Computed values

According to hybrid DFT (HSE06), HgGa4P4Se [R3m] (ε_biax = +1.5% in the (0001) plane, all other strains zero) has a calculated lowest direct bandgap of 1.524 eV, a strain energy per atom of 5.567 meV/atom and a mean in-plane stress σ∥ (positive = tensile) of 2.629 GPa.

According to hybrid DFT (HSE06), Sc3Pt2Al [Immm] ((001)-plane biaxial strain: -3%) has a lowest zone-center optical phonon frequency (negative if imaginary) of 57.42 cm-1.

According to MACE-MPA-0 (machine-learned potential), K3H2F [Immm] (at 1.5 GPa) has a volume per atom of 20.0 Å³/atom.

According to GLLB-SC, Mg2Pb2SSe3 [P3m1] has an orientationally averaged effective hole mass (harmonic average) of 1.170 m_e.

According to DFT-PBEsol, HfAg2Au [I4/mmm] has an elastic stiffness constant C13 of 128.5 GPa, an elastic stiffness constant C33 of 171.3 GPa, an elastic stiffness constant C44 of 74.71 GPa, a Poisson's ratio (Hill) of 0.364, a longitudinal sound speed in the polycrystalline material of 3.852 km/s and a speed of sound (shear waves, polycrystal) of 1.781 km/s.

According to hybrid DFT (HSE06), SrAlGaGe2 [I-4m2] (remark: without LO-TO splitting) has an ω_max(Γ) of 284 cm-1.

According to MACE-MPA-0 (machine-learned potential), HfMnRu2 [P4/mmm] has a bulk modulus of 203 GPa.

According to DFT-PBEsol, SrCuSF [P4/nmm] has a volume per atom of 16.2 Å³/atom. Experimentally, it has a volume of 16.94 Å³/atom (diffraction).

At the DFT-PBEsol level, Ba2HfOS3 [Immm] shows a calculated Eg of 1.55 eV.

According to SOGGA11-X, LiNbO3-type MgTiO3 [R3c] has a calculated lowest direct bandgap of 7.517 eV. Measurements on MgTiO3 (R-3) find a band gap of 3.7 eV (298 K).

At the DFT (r2SCAN) level, Ba4Y3LuO10 [Cm] ((010)-plane biaxial strain: -3%) shows a lattice parameter a of 8.664 Å, a b-axis lattice constant of 17.12 Å, a c of 6.031 Å, a density ρ of 5.952 g/cm³, a mean nearest-neighbour distance of 2.250 Å and a minimum distance from Ba to its nearest neighbors of 2.646 Å.

At the DFT-PBEsol level, MgNiIn [I4mm] (remark: without LO-TO splitting) shows an ω_max(Γ) of 292 cm-1.

According to DFT (r2SCAN), Fr2K3I2Br3 [C2/m] has a density ρ of 3.771 g/cm³, a mean nearest-neighbour distance of 3.391 Å, a lattice parameter a of 18.06 Å, a b-axis lattice constant of 4.971 Å, a c of 12.82 Å and a β angle of the conventional unit cell of 126.0 °.

At the DFT-PBEsol level, Tl2AgBiCl6 [Fm-3m] shows an orientationally averaged effective hole mass (harmonic average) of 0.385 m_e.

According to HSEsol, Sn2PbSi [P-6m2] has a volume per atom of 31.3 Å³/atom.

At the DFT (LDA) level, In2Al5P3As4 [R3m] (under uniaxial strain of -4.5% in the [0001] direction, other dimensions fixed) shows a strain energy per atom of 21.95 meV/atom and a uniaxial stress (tension positive) of -7.006 GPa.

According to hybrid DFT (HSE06), LaLi4In [Cmmm] has a bulk modulus of 28 GPa.

According to DFT (r2SCAN), Nb3Zn2 [I4/mmm] has a mean density of states in a window of roughly ±0.2 eV centred on EF of 0.733 states/eV per atom, a direction-averaged ωp of 4.350 eV, an ab-plane unscreened plasma frequency of 4.417 eV, a ħω_p,c of 4.213 eV, a ρ × λ (directional average) of 11.37 10⁻¹⁶ Ω m² and a basal-plane ρλ of 10.76 10⁻¹⁶ Ω m².

According to DFT-PBEsol, SrH2PbO2BrCl [Cm] has a speed of sound (shear waves, polycrystal) of 1.558 km/s and a θD^el of 197.7 K.

According to DFT-PBEsol, Mg3BN3 [P4/mmm] ((001)-plane biaxial strain: -0.8%) has a strain energy per atom of 1.273 meV/atom and a mean in-plane stress σ∥ (positive = tensile) of -2.331 GPa.

According to MACE-MPA-0 (machine-learned potential), BaScPdCd [R3m] has an elastic stiffness constant C44 of 14.70 GPa, a Poisson's ratio (Hill) of 0.324, a longitudinal sound speed in the polycrystalline material of 2.743 km/s, a speed of sound (shear waves, polycrystal) of 1.400 km/s and a θD^el of 150.3 K.

At the OFR2 level, VPt2Al [Fm-3m] shows a mean density of states in a window of roughly ±0.2 eV centred on EF of 0.887 states/eV per atom, a ⟨vF⟩ of 3.363 10⁵ m/s, a spin polarisation in the vicinity of the Fermi level of 42.26 % and a highest spin magnetic moment among all atomic sites of 1.736 μB.

According to PET-OMat-S (machine-learned potential), HfV2O4 [I41/amd] has a lowest zone-center optical phonon frequency (negative if imaginary) of -142.4 cm-1.

At the DFT (r2SCAN) level, PtS [P42/m] shows a lowest zone-center optical phonon frequency (negative if imaginary) of 78.96 cm-1.